Calculated properties

Experimentally, Ba3As2O8 (R-3m) has a volume of 15.63 Å³/atom (diffraction). At the MACE-MPA-0 (machine-learned potential) level, Ba3As2O8 [R-3m] shows a V/N of 16 Å³/atom. According to r²SCAN, Nb$_{2}$MnTe$_{4}$ [C2/m] (parallel (FM) spin order) has a V/N of 25 Å³/atom. At the GGA-PBEsol level, SrIrAlO$_{6}$ [P$\bar{3}$1c] shows a V/N of 13 Å³/atom. At the GGA-PBEsol level, Y$_{2}$SnC [P6$_{3}$/mmc] shows a V/N of 22 Å³/atom. According to r2SCAN+SOC, Ag$_{2}$HgBr$_{2}$I$_{2}$ [P1] has a V/N of 35 Å³/atom. According to PET-MAD-S 1.6 (machine-learned potential), NiSi$_{2}$P$_{3}$ [Imm2] (uniaxial strain ε = +3% along [001]) has a V/N of 17 Å³/atom. In the lab, unstrained C6H16CoN10O8 (P-1) shows a volume of 8.76 Å³/atom (193 K, diffraction). According to r2SCAN+D3(BJ), C$_{6}$H$_{16}$CoN$_{10}$O$_{8}$ [P$\bar{1}$] ((001) biaxial strain, ε = +2.4%) has a V/N of 9 Å³/atom. According to PET-OMAD-S (machine-learned potential), CaPtGa6 [P4/mmm] has a V/N of 19 Å³/atom. At the r2SCAN+D3(BJ)-ATM level, MgSnO$_{2}$ [Imma] shows a V/N of 16 Å³/atom. According to HSE, ScCrC$_{2}$ [P4/nmm] has a V/N of 10 Å³/atom. According to PET-MAD-S 1.6+D3(BJ) (machine-learned potential), Ga$_{4}$Al$_{4}$Se$_{7}$S [P3m1] (at a pressure of 4.5 GPa) has a V/N of 22 Å³/atom. At the GGA-PBEsol level, full-Heusler FeCo$_{2}$Ge ((001) biaxial strain, ε = +2%) shows a V/N of 11 Å³/atom.